DFT results

ULiN2 in P-3m1 was studied in DFT (r2SCAN), where its mean atomic volume equals 14.5 Å³ per atom. Experiment gives ULiN2 (I41/amd) a volume of 13.31 Å³/atom (diffraction).

CdTiO3 in P-31c was studied in DFT (r2SCAN), where its mean atomic volume equals 11.9 Å³ per atom. Measurements on CdTiO3 (Pna21) find a volume of 11.03 Å³/atom (diffraction).

MoCeBa2O6 in P4/mnc was studied in r2SCAN+U, where its mean atomic volume equals 15.5 Å³ per atom.

Within DFT (r2SCAN), SnAgLi2 in F-43m is found to have a mean atomic volume of 17.5 Å³ per atom. Experimentally, it has a volume of 17.58 Å³/atom (diffraction).

Within r2SCAN+rVV10, NaCl-type SnTe is found to have a mean atomic volume of 31.7 Å³ per atom. Measurements on it find a volume of 31.11 Å³/atom (diffraction).

Within DFT (r2SCAN), InPt2Sc2 in P4/mbm is found to have a mean atomic volume of 19.0 Å³ per atom.

triclinic FeVO4 in P-1 was studied in r2SCAN+U, where its mean atomic volume equals 13.0 Å³ per atom. When it is measured, the volume is 12.85 Å³/atom (diffraction).

AgKF2 in I41/amd was studied in DFT (r2SCAN), where its mean atomic volume equals 16.8 Å³ per atom.

Co2CsTe2 in I4/mmm (spin polarization neglected) was studied in r2SCAN+rVV10, where its mean atomic volume equals 24.7 Å³ per atom.

Al2SiCN2 in Cmc21 was studied in DFT (r2SCAN), where its mean atomic volume equals 10.4 Å³ per atom.

Within DFT (r2SCAN), SnPb2F6 in P4/nmm is found to have a mean atomic volume of 16.6 Å³ per atom.

Within r2SCAN+rVV10, CuMgO2H2F2 in Fdd2 is found to have a mean atomic volume of 8.6 Å³ per atom.